DFT results

compound  space group  case  observed  method  remark  formation enthalpy [eV atom⁻¹]
GaIn₃O₆  Ia-3  -  -  DFT-r2SCAN  -  -1.9
Au2Bi  Fd-3m  -  -  DFT-r2SCAN  -  0.0
VIrTe₄  Cm  -  -  r2SCAN+rVV10  -  -0.4
ZrSiTe  P4/nmm  -  -  r2SCAN+rVV10  -  -0.9
Y₅Ge₂Sn₂  Cmce  random substitutional alloy  -  DFT-r2SCAN  The cell didn't keep the structure that is given, since it was strained by 5%, so its values are those of a distorted form  -0.9
RhAg₂TlCl₈  P2/m  -  -  r2SCAN+rVV10  -  -0.8
chalcopyrite CuInS2  I-42d  -  formation enthalpy = -221.7 kJ/mol  DFT-r2SCAN  -  -0.6
PrIrP  I41md  -  -  DFT-r2SCAN  -  -1.3
C₁₀H₁₂Cl₂CuN₄O₂  P-1  -  -  r2SCAN+rVV10  -  -0.2
Sc₈C₂N₃  C2/m  -  -  DFT-r2SCAN  -  -1.3
Ga₂Sr₃As₄  C2/c  -  -  r2SCAN+rVV10  -  -1.1
Mn₀.₅Ru₀.₅Si  P2₁3  random substitutional alloy  -  DFT-r2SCAN  -  -0.5
corundum-type In₂O₃  -  -  formation enthalpy = -925.92 kJ/mol (α, 298 K)  DFT-r2SCAN  -  -1.8
InNb₀.₇₅Ta₀.₂₅O₄  P2/c  random substitutional alloy  -  DFT-r2SCAN  -  -2.5
Ir₀.₅Sn₀.₅O₂  P4₂/mnm  random substitutional alloy  -  DFT-r2SCAN  Its Ir was calculated without spin, though such an ion may have a moment. In our three tests the state with spin was the lower, so these values may be a wrong state's  -1.4
YN0.5S0.5  Fm-3m  random alloy  -  DFT-r2SCAN  -  -2.0